First-principles data

Crystal; Symmetry; System; Theory; Remark; Result; experimental value
ZrMoN2; P-6m2; -; PBEsol; -; "density of states N(E) averaged over approximately E_F ± 0.2 eV 0.260 states/eV per atom; mean Fermi velocity ⟨v_F⟩ 2.419 10⁵ m/s"; -
MnFeCo2Ni4; Pmm2; -; MEAM (force field); -; frequency of the lowest Γ-point optical mode (negative values denote imaginary frequencies) 137.6 cm⁻¹; -
RuCo; C2/m; +0.75% uniaxial strain along [010]; MACE-MPA-0 (machine-learned potential); -; V/N 12.4 Å³/atom; -
zinc-blende AlP; F-43m; -4.5% uniaxial strain along [110]; r2SCAN+D3(BJ); -; "E(ε) − E(0) 18.92 meV/atom; tension-positive uniaxial stress -6.736 GPa"; -
magnesium metasilicate (MgSiO3); C2/m; uniaxial strain ε = +1.5% along [010]; PBE; without LO-TO splitting; top zone-centre optical mode 1002 cm⁻¹; unstrained MgSiO3 (R-3): highest zone-centre phonon 802 cm⁻¹ (powder, 293 K, Raman spectroscopy)
ordered NiS0.5Se0.5; P4mm; -; PBE+D3(BJ); -; computed bandgap energy 0.00 eV; -
Hf2TiCrN4; P2/m; -; PBE; -; E_f -1.39 eV atom⁻¹; -
In3Te2S; I4/mmm; -; PBEsol; -; computed bandgap energy 0.00 eV; -
Sc2BAlN4; P4/mmm; -; PBEsol; -; "polycrystalline shear modulus in the Voigt-Reuss-Hill approximation 150.0 GPa; Young's modulus (Voigt–Reuss–Hill average) 362.1 GPa; single-crystal elastic constant C11 427.6 GPa; single-crystal elastic constant C12 23.91 GPa; single-crystal elastic constant C13 146.7 GPa; single-crystal elastic constant C33 372.1 GPa"; -
Fe2CoNi; P4/mmm; +0.5% biaxial strain parallel to (001); PBE; doubtful; c-axis lattice parameter 5.478 Å; -
rock-salt ZnS; Fm-3m; -; r2SCAN; -; V/N 16.2 Å³/atom; ZnS (8-layer polytype, P63mc): volume 19.71 Å³/atom (diffraction)
Mn3Fe4Co; C2/m; uniaxial strain ε = -1% along [100]; PBEsol; -; "density of states N(E) averaged over approximately E_F ± 0.2 eV 0.983 states/eV per atom; degree of spin polarisation around E_F 46.94 %; largest on-site spin moment 2.373 Bohr magnetons; E(ε) − E(0) 1.058 meV/atom; tension-positive uniaxial stress -3.069 GPa"; -